Simulation summary

ZnGeBr6, 2D form by DFT (LDA) => mean in-plane Young's modulus of the sheet 25.99 N/m
monoclinic Sn9C in #8 by WC (remark: doubtful: it includes the strain energy of another functional's geometry) => formation energy 0.28 eV/atom
cubic SnTiSr2O6 in #225, +2% [110] uniaxial strain by DFT-PBEsol => density 5.720 g/cm³, mean distance to the nearest neighbour 2.126 Å, shortest distance from O to its first shell of neighbours 1.935 Å, longest distance from O to its first shell of neighbours 2.047 Å, mean transverse strain -0.499 %
K2TlInO2Se2 in Pmm2, +2.4% shear strain between [100] and [001] by DFT-PBEsol => mean distance to the nearest neighbour 2.381 Å, shortest distance from Se to its first shell of neighbours 2.581 Å, longest distance from Se to its first shell of neighbours 2.641 Å
In2BaTe4, 2D form by DFT-r2SCAN => hole mass (harmonic mean over directions) 0.356 m_e
Hf2ZrNb2N5 in R-3m, -2% biaxial strain in the (0001) plane by DFT-PBE => density of states within about 0.2 eV of the Fermi level 0.345 states/eV per atom, mean in-plane stress, positive in tension -10.00 GPa
tetragonal ZnCu2Ni in #123, +3% [001] uniaxial strain by DFT-PBEsol => volume 11.5 Å³/atom [experimental value: unstrained ZnCu2Ni (P4/mmm): volume = 12.01 Å³/atom (diffraction)]
VSeTe, sheet by AM05 => ionization potential 5.18 eV
rhombohedral ordered Sc0.5Ga0.5N in #166, lattice fixed to that of ScAlN2 by DFT (LDA) => computed smallest direct gap 2.752 eV
rhombohedral CdTl2Se2O6 in #166 by PW91 => electron effective mass 0.85 m_e
rhombohedral dicopper oxide (Cu2O) in #166, +2.4% [1-100] uniaxial strain by PET-OMAD-S (machine-learned potential) (remark: without LO-TO splitting) => highest zone-center phonon 715 cm-1 [experimental value: unstrained Cu2O (Pn-3m): highest zone-centre phonon = 79 meV (Γ4- (Γ15-) mode)]
monoclinic InSb3Te6 in #8 by r2SCAN+D3(BJ) => lattice constant a 20.70 Å, lattice constant b 4.280 Å, lattice constant c 7.366 Å, density 6.390 g/cm³, mean distance to the nearest neighbour 2.983 Å, β of the conventional cell 97.31 °
BiSbS3, 2D form, lattice fixed to that of BiSbSe3 by DFT-PBE (remark: doubtful) => ionization potential 6.27 eV
La2Mg17 in R-3m by PET-OMat-S (machine-learned potential) (remark: without LO-TO splitting) => highest zone-center phonon 317 cm-1
monoclinic SnHfS4 in #15 by PET-OMAD-S (machine-learned potential) => volume 23.7 Å³/atom
InGa2Al2P5 in R3m by PET-MAD-S 1.6 (machine-learned potential) => volume 21.4 Å³/atom
orthorhombic Ti2ZrSi2Ge in #65, pressure: 15 GPa by DFT-PBEsol => volume 14.3 Å³/atom
cubic ordered Al0.25In0.75As in #215 by PET-OMAD-S (machine-learned potential) (remark: without LO-TO splitting) => highest zone-center phonon 318 cm-1
GeSiN2O in Cm, +3% biaxial strain in the (001) plane by DFT-HSE06 => computed smallest direct gap 4.505 eV
tetragonal Cu2CoTi in #99, biaxial ε_∥ = +1%, (001) plane by MACE-MPA-0 (machine-learned potential) => energy relative to the unstrained cell 1.639 meV/atom, mean in-plane stress, positive in tension 2.084 GPa
trigonal LiSb2GaSe5 in #156 by optB88-vdW => volume 24.7 Å³/atom
cubic hafnium dioxide in #225 by DFT-PBEsol => computed smallest direct gap 3.630 eV [experimental value: HfO2 (monoclinic, P21/c): smallest direct gap = 5.61 eV (powder, 300 K, diffuse reflectance)]
FeRuBr6, 2D form, biaxial in-plane strain ε = -1.6% by DFT-PBE => magnetic moment 0.61 μB/atom
tetragonal BAlN2 in #115, ε_biax = -1.5% in the (001) plane, all other strains zero by DFT (LDA) => electron effective mass 0.42 m_e
orthorhombic ordered AlSe0.5S0.5 in #31, +1% [001] uniaxial strain by DFT-PBE (remark: without LO-TO splitting) => highest zone-center phonon 457 cm-1
SbBP2 in P-3m1, on the lattice of AlBP2 by DFT (LDA) => density of states within about 0.2 eV of the Fermi level 0.312 states/eV per atom
Zn2STe in R3m, +2.25% uniaxial strain along [0001] by Stillinger-Weber (force field) (remark: without LO-TO splitting) => highest zone-center phonon 416 cm-1
ReMoS2Te2, 2D form, uniaxial Δa/a_0 = +2.4%, with a the shortest lattice vector by DFT-PBEsol => transverse strain in the plane -0.490 %
trigonal Pb3S2Se in #164 by DFT-PBEsol => lattice constant a 4.221 Å, lattice constant c 10.33 Å, density 7.965 g/cm³, mean distance to the nearest neighbour 2.971 Å, shortest distance from Pb to its first shell of neighbours 2.957 Å, longest distance from Pb to its first shell of neighbours 3.037 Å
MoWO5 in Amm2, on the lattice of HfWO5 by DFT (LDA) => density of states within about 0.2 eV of the Fermi level 0.339 states/eV per atom
WMoRu5Ir in Amm2 by DFT-PBEsol => volume 13.9 Å³/atom
rhombohedral TiMg2GeO6 in #146, biaxial ε_∥ = +0.5%, (0001) plane by rigid-ion Morse (force field) => energy relative to the unstrained cell 0.687 meV/atom, mean in-plane stress, positive in tension 2.139 GPa